SevenNet-l3i5 (machine-learned potential) predicts that O7TaY3 [Cmmm] has a volume of 13.8 Å³/atom. As measured, O7TaY3 (C2221) has a volume of 13.17 Å³/atom (diffraction). SevenNet-0 (machine-learned potential) gives CdCu2O4 [I4_1/amd] a bulk modulus of 49 GPa. PBEsol predicts that GaN (gallium nitride) has a lattice constant a of 3.183 Å, a lattice constant c of 5.186 Å, a density of 6.113 g/cm³, a mean distance to the nearest neighbour of 1.946 Å and a shortest distance from Ga to another atom of 1.946 Å. In experiments on GaN (P63mc), a = 3.18, c = 5.166 Å (hexagonal) and the density is 6.07 g/cm³ (hexagonal). LDA gives N8Nb7Zr [C2/m] (under biaxial strain of +2% in the (010) plane) a density of states within about 0.4 eV of the Fermi level of 0.390 states/eV per atom. PBEsol predicts that diamond (carbon) (under biaxial strain of -1% in the (111) plane) has a lowest optical phonon at the zone centre (negative if imaginary) of 1312 cm⁻¹, a mean electronic relative permittivity of 5.848, a long-wavelength refractive index (mean over directions) of 2.418 and a birefringence (extraordinary less ordinary index) of 0.025. As measured, unstrained C (diamond, Fd-3m) has an electronic permittivity of 5.66 (square of optical refractive index) and a refractive index of 2.417 (white light). As measured, unstrained C (graphite, P63/mmc) has a size of the birefringence of 0.5 (single crystal). PBEsol gives C4ScTi3 [Cmmm] (under biaxial strain of -1.5% in the (010) plane) a density of states within about 0.2 eV of the Fermi level of 0.260 states/eV per atom, an energy relative to the unstrained cell of 8.889 meV/atom and a mean in-plane stress, positive in tension of -9.093 GPa. LDA+SOC predicts that In3SbP2 [I-4m2] (-0.5% biaxial strain in the (110) plane) (remark: without LO-TO splitting) has a highest zone-center phonon frequency of 307 cm-1. Experimentally, In3SbP2 (alloy, F-43m) has a highest zone-centre phonon of 295 cm⁻¹ (film, room-temperature Raman scattering). GFN1-xTB (tight binding) predicts that AlB7N8 [Cm] (under biaxial strain of +2% in the (001) plane) has an energy relative to the unstrained cell of 12.18 meV/atom and a mean in-plane stress, positive in tension of 14.50 GPa. PBE predicts that GeSiSn2 [P3m1] (under biaxial strain of -0.75% in the (0001) plane) has an energy relative to the unstrained cell of 1.269 meV/atom and a mean in-plane stress, positive in tension of -0.891 GPa. PBEsol predicts that HgPbSTe [P3m1] has a density of 7.205 g/cm³, a mean distance to the nearest neighbour of 2.715 Å, a lattice constant a of 4.800 Å, a lattice constant c of 6.553 Å and a mean distance from the Pb site to its 4 nearest neighbours of 2.859 Å. PBEsol predicts that Ge2NiTi [Pmn2_1] (-2.25% (001) biaxial strain, out-of-plane dimension fixed) has a density of states within about 0.2 eV of the Fermi level of 0.375 states/eV per atom, an energy relative to the unstrained cell of 15.00 meV/atom and a mean in-plane stress, positive in tension of -7.868 GPa. LDA predicts that CuHfSb3Ti [Pmm2] has a density of states within about 0.2 eV of the Fermi level of 0.631 states/eV per atom. PBE predicts that PtSi (platinum silicide) [Fm-3m] has a volume of 16.1 Å³/atom. Measurements on PtSi (Pnma) find a volume of 14.79 Å³/atom (diffraction). PBEsol gives a 2D sheet of BrINbO an ionization energy of 5.52 eV. r2SCAN predicts that HfNb3O8 [P-42m] has a formation energy of -2.87 eV/atom. MACE-MPA-0 (machine-learned potential) gives Li4CS6O [P31m] a volume of 16.7 Å³/atom.